monoclinic OTi
functional: r2SCAN
volume per atom: 11 A^3/atom
experiment: volume 10.80 Å³/atom (diffraction)

AsK2S3Tl [P213]
functional: r2SCAN+rVV10
formation energy: -0.9 eV per atom